First-principles data

Compound & Symmetry & Case & measured & Functional & Remark & Result \\
\hline
Nb2V2C3 & C2/m & (001) facet & - & DFT-r2SCAN & - & specific surface energy 2.4 J m⁻² \\
In2(CN2)3 & R-3c & - & - & DFT-r2SCAN & - & lattice thermal conductivity along the a axis at 300 K from the Boltzmann transport equation with r2SCAN 3.34 W m-1 K-1; κ_L along b at 300 K (r2SCAN, phonon BTE) 3.34 W m-1 K-1; lattice thermal conductivity along the c axis at 300 K (BTE, r2SCAN) 6.67 W m-1 K-1; phonon mean free path at 50% cumulative lattice thermal conductivity at 300 K (BTE, r2SCAN) 22.4 nm; κ_L (avg., isotopically pure, 300 K, r2SCAN-BTE) 4.45 W m-1 K-1; Γ_4ph/Γ_total of heat-carrying phonons at 300 K (r2SCAN, BTE) 33.3 % \\
Sc4P3S & I4/mmm & - & - & DFT-r2SCAN & - & shear modulus G 75 GPa; modulus of elasticity in tension 181 GPa \\
FeSi4P4 & P1 & - & - & Boltzmann equation in the hybrid HSE06 & - & wave-like tunneling fraction of κ_L at 300 K from the Boltzmann transport equation with HSE06 0.17 %; κ_L,max/κ_L,min at 300 K (HSE06, BTE) 1.21; lowest principal lattice thermal conductivity (LTC) at 300 K from an HSE06 phonon BTE calculation 44.36 W m-1 K-1; mean frequency-normalised phonon linewidth at 300 K from HSE06 Boltzmann transport 0.25 %; average lattice thermal conductivity at 300 K (HSE06) 48.4 W m-1 K-1 \\
YCu4Si2 & Cmmm & - & - & DFT-r2SCAN & - & shear modulus G 68 GPa; modulus of elasticity in tension 173 GPa \\
YAgS2 & R3m & - & - & HSE06+D3 & - & magnetic moment per atom 0.0 μB per atom \\
CuSb & P6_3/mmc & (11-21) facet & - & DFT-r2SCAN & - & work function Φ 4.5 eV \\
LaBiSe3 & Cmcm & - & - & r²SCAN+rVV10 & - & D_calc 6.85 g/cm3; formation energy with respect to competing phases 28 meV atom⁻¹; cohesive energy of the solid 4.35 eV/atom \\
ZnBe2Se3 & Imm2 & - & - & DFT-HSE06 & - & ΔE_f -0.9 eV/atom \\
BaMn2P2 & I4/mmm & - & - & DFT-r2SCAN & without scattering by spins & lattice thermal conductivity along the a axis at 300 K from the Boltzmann transport equation with r2SCAN 6.81 W m-1 K-1; κ_L along b at 300 K (r2SCAN, phonon BTE) 6.81 W m-1 K-1; lattice thermal conductivity along the c axis at 300 K (BTE, r2SCAN) 3.47 W m-1 K-1; κ_L (avg., isotopically pure, 300 K, r2SCAN-BTE) 5.73 W m-1 K-1; largest eigenvalue of κ_lat (r2SCAN, phonon BTE, T = 300 K) 6.81 W m-1 K-1 \\
TlPt2Se3 & P-3m1 & - & - & Boltzmann equation in the hybrid HSE06 & - & wave-like tunneling fraction of κ_L at 300 K from the Boltzmann transport equation with HSE06 6.16 %; κ_L,max/κ_L,min at 300 K (HSE06, BTE) 13.49; lowest principal lattice thermal conductivity (LTC) at 300 K from an HSE06 phonon BTE calculation 0.24 W m-1 K-1; mean frequency-normalised phonon linewidth at 300 K from HSE06 Boltzmann transport 1.79 %; average lattice thermal conductivity at 300 K (HSE06) 2.25 W m-1 K-1 \\
BaZnOS & Cmcm & - & band gap = 3.9 eV (powder, diffuse reflectance) & HISS & - & calculated E_g (HISS) 3.84 eV; calculated smallest vertical gap relative to the band gap E_g, both from HISS 0.48 eV \\